First-principles data

Calculations on a film with its surfaces parallel to the (11-20) planes of ZnCd (ca. 9 Å thick, outermost cadmium exchanged for indium) with DFT (LDA) yield a calculated band gap Eg of 0.00 eV. Calculations on a (0001) slab of beta-germanium nitride (P6_3/m) (thickness t = 7.8 Å) with PBE+D3 yield a calculated band gap Eg of 0.59 eV. With HSE06@PBE, we obtain for PbAs2O6 (P-31m) a calculated band gap Eg of 3.29 eV. Calculations on tetragonal Al2GaAs3 (I-4m2) with HSE06@PBE yield a calculated band gap Eg of 1.98 eV. With vdW-DF2, we obtain for a two-dimensional structure of orthorhombic AlIn3Sb2Bi2 (Fmm2) (1 layer thick) a calculated band gap Eg of 0.00 eV. Calculations on NaLiTa2O6 (Cmmm) with DFT-PBEsol yield a calculated band gap Eg of 2.33 eV. Calculations on the (010) surface of WMoSi4 (Pmmn) (15.7 Å film) with DFT-PBE yield a calculated band gap Eg of 0.00 eV. With optB88-vdW, we obtain for a two-dimensional structure of rhombohedral GeSb2Se2Te2 (R3m) (2-layer slab) (remark: doubtful: the gap is so narrow that the bands may be crossed or inverted) a calculated band gap Eg of 0.07 eV. With DFT-HSE06, we obtain for a (110) slab of antifluorite magnesium silicide (thickness t = 4.5 Å) a calculated band gap Eg of 1.11 eV. Experiment gives bulk Mg2Si (cubic, Fm-3m) a band gap of 0.77 eV. Calculations on orthorhombic Zn3Hg2SeTe4 (Imm2) with PBE+D3 yield a calculated band gap Eg of 0.46 eV. Calculations on a (110) slab of fcc copper (thickness t = 3.9 Å) with DFT-PBE yield a calculated band gap Eg of 0.00 eV. In experiments on bulk Cu (Fm-3m), the band gap is 0 eV (a metal, no gap). With DFT-PBEsol, we obtain for orthorhombic TiZrHfSiO8 (Imm2) a calculated band gap Eg of 2.22 eV.